Cs4IrS4 (space group C2/m) by optB88-vdW (remark: not the ground state) => largest spin moment on one atom 1.369 μB
NaMnAsO$_4$ (space group I-4, No. 82), 120° spin spiral by HSE06 => magnetic moment 0.0 μB/atom
monoclinic carbon tetrabromide by DD-RSH-CAM => theoretical smallest direct gap 5.615 eV
Ta$_4$CoAl$_3$ (space group Cm, No. 8) by PET-OMat-S (machine-learned potential) => shear modulus (Hill average) 40.80 GPa, Young's modulus (Hill average) 112.7 GPa, Poisson's ratio (Hill average) 0.381, longitudinal speed of sound in a polycrystal 4.389 km/s, transverse speed of sound in a polycrystal 1.925 km/s, elastic Debye temperature 255.3 K
theta-aluminum oxide (space group C2/m, No. 12), +3.38% [100]/[010] shear strain by DD-r²SCANH => theoretical band gap 8.4 eV [measured: unstrained Al2O3 (θ, C2/m): band gap = 7.4 eV]
ludlockite PbFe$_4$As$_{10}$O$_{22}$, +1% isotropic strain within the (001) plane by r2SCAN (remark: not the ground state) => largest spin moment on one atom 4.084 μB
hafnium disulfide (space group P-3m1, No. 164), constrained to the HfSe$_2$ lattice by optB88-vdW => electron effective mass 0.78 m_e
NaAgTlPO$_4$ (space group I-4, No. 82) by HSE06 => volume 15 Å³/atom
VPd$_6$In (space group P4/mmm, No. 123) by HSE06 (remark: doubtful) => bulk modulus 156 GPa
Ba2OsBiO6 (space group R-3) by MACE-MPA-0 (machine-learned potential) (remark: without LO-TO splitting) => highest zone-center phonon 664 cm-1
Ti2Al3Ir3 (space group R-3m) by PBEsol => formation energy -0.7 eV/atom
TiO2(B) (space group C2/m), -1% uniaxial strain along [100] by GFN1-xTB (tight binding) (remark: doubtful) => hole mass (harmonic mean over directions) 3.027 m_e [measured: unstrained TiO2 (anatase, I41/amd): hole mass = 0.8 m_e (298 K)]
RePtSe$_2$Te$_2$ (space group P-3m1, No. 164) by HSE06 => theoretical band gap 0.0 eV
ZrTiSe$_4$ (space group P2/m, No. 10) by r²SCAN+rVV10 (remark: doubtful: the gap is so narrow that the bands may be crossed or inverted) => theoretical band gap 0.0 eV
Sr$_2$IrRhZn$_4$ (space group Amm2, No. 38) by vdW-DF3-opt2 => theoretical band gap 0.0 eV
MgCaLi₂I₆ (space group R3) by SevenNet-l3i5 (machine-learned potential) => shear modulus (Hill average) 8.47 GPa, Young's modulus (Hill average) 22.39 GPa, elastic constant C11 30.86 GPa, elastic constant C12 14.48 GPa, elastic constant C13 15.43 GPa, elastic constant C33 36.73 GPa
Ta$_2$Ni$_2$AlIn (space group P-4m2, No. 115), constrained to the Ta$_2$Pt$_2$AlIn lattice by HSE06 => bulk modulus 84 GPa
NbRuIrCu (space group Pmmm, No. 47), +2.4% isotropic strain within the (001) plane by vdW-DF => volume 15 Å³/atom
V7Ga2O6 (space group C2/m), on the lattice of Ti7Ga2O6 by HSE06 => density of states within about 0.4 eV of the Fermi level 0.153 states/eV per atom, spin polarisation near the Fermi level 21.91 %, largest spin moment on one atom 1.782 μB
Os2Sb2TeS (space group P-1), -1.2% uniaxial strain along [010] by MACE-MPA-0+D3(BJ) (machine-learned potential) => energy relative to the unstrained cell 1.806 meV/atom, uniaxial stress, positive in tension -2.386 GPa
bismuth selenoiodide (space group P2$_1$/m, No. 11) by HSE06+D3 => theoretical smallest direct gap 2.203 eV, median energy of the optical transitions 4.532 eV [measured: BiSeI (Pnma): smallest direct gap = 1.39 eV (film, room-temperature photoluminescence peak)]
MnCoGe (space group P6$_3$/mmc, No. 194), -1.5% [11-20] uniaxial strain by PBEsol => density of states within about 0.2 eV of the Fermi level 0.802 states/eV per atom, spin polarisation near the Fermi level -12.29 %, largest spin moment on one atom 2.464 μB, energy relative to the unstrained cell 2.122 meV/atom, uniaxial stress, positive in tension -3.829 GPa [measured: MnCoGe (hexagonal Ni2In-type, P63/mmc): ordered moment = 2.4 μB (for Mn, NMR)]
Co2TaN3 (space group C2/m) by r2SCAN => formation energy -0.2 eV/atom
CoFe (space group C2/m), +3% biaxial strain in the (001) plane, other dimensions held by PBEsol+DMFT => theoretical band gap 0.0 eV [measured: unstrained CoFe (phase not stated): band gap = 0 eV (metallic, no gap)]